Calculated properties

[HSE] cubic ZrV₄W (F4̄3m): theoretical band gap = 0.0 eV
[GW (G0W0 from HSE06)] CdI2-type SnSe₂, +3% biaxial strain in the (0001) plane: theoretical band gap = 1.2 eV; vs measured: unstrained SnSe2 (1T layered hexagonal (trigonal), P-3m1): band gap 1.0 eV (optical absorption)
[DSH] monoclinic Ca₄P₂ClBr (P2/m), on the lattice of Sr4P2ClBr: theoretical band gap = 3.1 eV
[r²SCAN] rhombohedral Sn₂AlTaO₆ (R3̄): theoretical band gap = 2.2 eV
[r²SCAN] WC-type MoP, +4.5% shear strain between [0001] and [11-20]: theoretical band gap = 0.0 eV; vs measured: unstrained MoP (P-6m2): band gap 0 eV (a metal, no gap)
[HSE] orthorhombic Sc₂Co₂MnFeGe₄ (C222) (remark: not the ground state): theoretical band gap = 0.0 eV
[HSE06+D3(BJ)] triclinic AuGaTe₂ (P1), +1% biaxial strain in the (001) plane: theoretical band gap = 0.9 eV
[HISS] Cd4Zn3S5Te2 (R3m): theoretical band gap = 0.9 eV
[TM] LuVN2 (P63/mmc), on the lattice of LuNbN2 (remark: doubtful: the gap is so narrow that the bands may be crossed or inverted): theoretical band gap = 0.1 eV
[HSE] tetragonal ordered MgSe₀.₅Te₀.₅ (I4̄2d), +1.2% biaxial strain in the (001) plane: theoretical band gap = 3.1 eV
[BLYP] cubic Sr₃AsBr₃ (Pm3̄m): theoretical band gap = 1.6 eV
[HSE] CrB-type YSi (Cmcm), +1.6% uniaxial strain along [100]: theoretical band gap = 0.0 eV; vs measured: unstrained YSi (Cmcm): band gap 0 eV (metallic, no gap)
[GLLB-SC] anatase HfO₂, at 6 GPa: theoretical band gap = 7.6 eV; vs measured: HfO2 (amorphous) at ambient pressure: band gap 5.7 eV (electron energy loss spectroscopy)
[r²SCAN] monoclinic YC₂ (C2/m): theoretical band gap = 0.0 eV; vs measured: YC2 (I4/mmm): band gap 0 eV (a metal, no gap)
[optB88-vdW] monoclinic Rh₂CuAl₅ (Pm): theoretical band gap = 0.0 eV
[HSE] B2 TiCo, +1% biaxial strain in the (110) plane (remark: doubtful): theoretical band gap = 0.0 eV; vs measured: unstrained TiCo (Pm-3m): band gap 0 eV (a metal, no gap)